formula & symmetry & system & functional & remark & highest Γ-point phonon frequency [cm⁻¹] & measured \\
\hline
BaCa3S4 & P4/mmm & - & DFT (r2SCAN) & without LO-TO splitting & 295 & - \\
InAlCl6 & C2 & -0.5% biaxial strain in the (001) plane & rVV10 & without LO-TO splitting & 351 & - \\
AgYPbS2Se & Cmcm, #63 & - & hybrid DFT (HSE06) & without LO-TO splitting & 271 & - \\
AlHf4C2Se & P-6m2, #187 & - & PET-OMAD-S (machine-learned potential) & without LO-TO splitting & 592 & - \\
YPtAg & Cmcm & - & PET-OMat-S (machine-learned potential) & without LO-TO splitting & 167 & - \\
Al4GaN2As3 & I-4m2, #119 & - & DFT (r2SCAN) & without LO-TO splitting & 567 & - \\
CdLaLuSiO6 & R3 & - & DFT (PBEsol) & without LO-TO splitting & 709 & - \\
Y2CN2O2 & P-3m1, #164 & -1.5% biaxial strain in the (0001) plane & DFT (PBEsol) & without LO-TO splitting & 2146 & - \\
HgPb5Se6 & C2/m, #12 & - & DFT (PBEsol) & without LO-TO splitting & 148 & - \\
Ni3Co & R-3m, #166 & +1.6% biaxial strain in the (0001) plane & DFT (r2SCAN) & without LO-TO splitting & 299 & - \\
rhombohedral perovskite lanthanum gallate & - & +2.4% biaxial strain in the (0001) plane & DFT (r2SCAN) & without LO-TO splitting & 670 & - \\
zirconium ditelluride & R-3m, #166 & at 1.5 GPa & rVV10 & without LO-TO splitting & 208 & - \\
Bi2RbTlS4 & C2, #5 & - & hybrid DFT (HSE06) & without LO-TO splitting & 304 & - \\
Al4FeNi3 & P4/mmm, #123 & - & DFT (PBEsol) & without LO-TO splitting & 375 & - \\
AlHg2CuSe4 & I-4, #82 & - & DFT (PBEsol) & without LO-TO splitting & 346 & - \\
AlCu3S4 & I-42m, #121 & +0.75% uniaxial strain along [001] & PET-MAD-S 1.6 (machine-learned potential) & without LO-TO splitting & 428 & - \\
InTi4GeC2 & P-6m2, #187 & - & DFT (PBEsol) & without LO-TO splitting & 649 & - \\
γ-tellurium dioxide & P212121, #19 & +3% shear strain between [010] and [001] & N12 & without LO-TO splitting & 805 & unstrained TeO2 (alpha-TeO2 tetragonal, P41212): highest zone-centre phonon = 784 cm⁻¹ (single crystal, polarized Raman) \\
Au2Al2SeS3 & C2 & - & hybrid DFT (HSE06) & without LO-TO splitting & 436 & - \\
Mn2CoAl & F-43m & +0.5% uniaxial strain along [001] & DFT (r2SCAN) & without LO-TO splitting & 338 & - \\
V2BC & Amm2, #38 & - & MACE-MPA-0 (machine-learned potential) & without LO-TO splitting & 489 & - \\
Sc2CO & R-3m, #166 & - & MACE-MPA-0 (machine-learned potential) & without LO-TO splitting & 560 & - \\
NiLuZn & P-62m & - & hybrid DFT (HSE06) & without LO-TO splitting & 200 & - \\
sodium thioantimonate & I-43m, #217 & - & DFT (PBEsol) & without LO-TO splitting & 370 & - \\